1. NaYZnSe3 [R3m, no. 160]: r²SCAN+rVV10 hole effective mass in the heaviest direction 4.55 m₀, separation ΔE between the top valence band and the next lower band at the hole band edge 0.00 eV, minimum interband spacing to the next-higher band over near-edge electron states 1.50 eV, smallest energy separation to the next band among states near the valence band maximum 0.00 eV
2. BeGeN2 [Pmc21, no. 26]: r²SCAN hole effective mass in the heaviest direction 1.90 m₀, separation ΔE between the top valence band and the next lower band at the hole band edge 0.08 eV, minimum interband spacing to the next-higher band over near-edge electron states 0.43 eV, smallest energy separation to the next band among states near the valence band maximum 0.00 eV
3. LiBiI4 [P2/c, no. 13]: r²SCAN+rVV10 hole effective mass in the heaviest direction 3.83 m₀, hole density-of-states effective mass 5.33 m₀, separation ΔE between the top valence band and the next lower band at the hole band edge 0.14 eV, smallest energy separation to the next band among states near the valence band maximum 0.00 eV, hole effective mass averaged in the layer plane 1.52 m₀
4. Ag2BeGeTe4 [I-4, no. 82]: r²SCAN+rVV10 hole effective mass in the heaviest direction 0.52 m₀, separation ΔE between the top valence band and the next lower band at the hole band edge 0.19 eV, minimum interband spacing to the next-higher band over near-edge electron states 1.92 eV, smallest energy separation to the next band among states near the valence band maximum 0.11 eV, largest effective mass of either carrier type along any direction 0.52 m₀
5. Ba2SnGeO6 [Fm-3m, no. 225]: r²SCAN hole effective mass in the heaviest direction 1.88 m₀, separation ΔE between the top valence band and the next lower band at the hole band edge 0.00 eV, minimum interband spacing to the next-higher band over near-edge electron states 4.86 eV, smallest energy separation to the next band among states near the valence band maximum 0.00 eV, energy separation between the CBM and the opposite-spin conduction band edge 0.00 eV, magnitude of the exchange splitting of the valence band edge 0.00 eV
6. La2ZnSnO6 [R-3, no. 148]: r²SCAN hole effective mass in the heaviest direction 1.46 m₀, separation ΔE between the top valence band and the next lower band at the hole band edge 0.00 eV, minimum interband spacing to the next-higher band over near-edge electron states 0.67 eV, smallest energy separation to the next band among states near the valence band maximum 0.00 eV, energy separation between the CBM and the opposite-spin conduction band edge 0.00 eV, magnitude of the exchange splitting of the valence band edge 0.00 eV
7. LaCuS2 [P21/c]: r²SCAN hole effective mass in the heaviest direction 2.09 m₀, separation ΔE between the top valence band and the next lower band at the hole band edge 0.18 eV, minimum interband spacing to the next-higher band over near-edge electron states 0.56 eV, smallest energy separation to the next band among states near the valence band maximum 0.09 eV, complexity factor N_v*K* for holes 1.5
8. KPb2Se2Br [I4/mmm]: r²SCAN hole effective mass in the heaviest direction 2.52 m₀, separation ΔE between the top valence band and the next lower band at the hole band edge 0.57 eV, minimum interband spacing to the next-higher band over near-edge electron states 0.13 eV, smallest energy separation to the next band among states near the valence band maximum 0.21 eV, average effective mass of the heavier carrier (r2SCAN) 0.24 m₀
9. cassiterite (tin dioxide): r²SCAN hole effective mass in the heaviest direction 1.94 m₀, separation ΔE between the top valence band and the next lower band at the hole band edge 0.77 eV, minimum interband spacing to the next-higher band over near-edge electron states 4.90 eV, smallest energy separation to the next band among states near the valence band maximum 0.63 eV
10. cadmium thiogallate (CdGa2S4): r²SCAN hole effective mass in the heaviest direction 1.39 m₀, separation ΔE between the top valence band and the next lower band at the hole band edge 0.02 eV, smallest direct gap between the first and second conduction bands near the band edge 1.17 eV, smallest energy separation to the next band among states near the valence band maximum 0.00 eV, energy separation between the CBM and the opposite-spin conduction band edge 0.00 eV, magnitude of the exchange splitting of the valence band edge 0.00 eV [experiment: hole mass 0.59 m_e (single crystal, 10 K, analysis of measured exciton spectra)]
11. Cs2HfCl6 (cesium hafnium chloride) [Fm-3m, no. 225]: r²SCAN+rVV10 hole effective mass in the heaviest direction 2.45 m₀, separation ΔE between the top valence band and the next lower band at the hole band edge 0.00 eV, minimum interband spacing to the next-higher band over near-edge electron states 0.00 eV, smallest energy separation to the next band among states near the valence band maximum 0.00 eV, energy separation between the CBM and the opposite-spin conduction band edge 0.00 eV, magnitude of the exchange splitting of the valence band edge 0.00 eV
12. Rb4V2O7 [P-3m1, no. 164]: r²SCAN (remark: or more) hole effective mass in the heaviest direction 50 m₀
13. ReAlSi [Fmm2]: r²SCAN hole effective mass in the heaviest direction 18.9 m₀, hole density-of-states effective mass 0.79 m₀, separation ΔE between the top valence band and the next lower band at the hole band edge 0.95 eV, smallest energy separation to the next band among states near the valence band maximum 0.85 eV, contrast between electron and hole directions 29.5, larger of the average electron and hole effective masses 0.50 m₀
14. SrPb3GeSe5 [Cm, no. 8]: r²SCAN+rVV10 hole effective mass in the heaviest direction 2.38 m₀, separation ΔE between the top valence band and the next lower band at the hole band edge 0.56 eV, minimum interband spacing to the next-higher band over near-edge electron states 0.67 eV, smallest energy separation to the next band among states near the valence band maximum 0.34 eV, largest effective mass of either carrier type along any direction 2.38 m₀
15. Li2TlO(OH) [Amm2, no. 38]: r²SCAN hole effective mass in the heaviest direction 5.76 m₀, separation ΔE between the top valence band and the next lower band at the hole band edge 1.49 eV, minimum interband spacing to the next-higher band over near-edge electron states 4.22 eV, smallest energy separation to the next band among states near the valence band maximum 1.34 eV, avg. in-plane m_h* from r2SCAN 0.67 m₀
16. CsIO3 (cesium iodate) [I-43m, no. 217]: r²SCAN+rVV10 hole effective mass in the heaviest direction 0.62 m₀, separation ΔE between the top valence band and the next lower band at the hole band edge 0.88 eV, minimum interband spacing to the next-higher band over near-edge electron states 0.00 eV, smallest energy separation to the next band among states near the valence band maximum 0.77 eV, energy separation between the CBM and the opposite-spin conduction band edge 0.00 eV, magnitude of the exchange splitting of the valence band edge 0.00 eV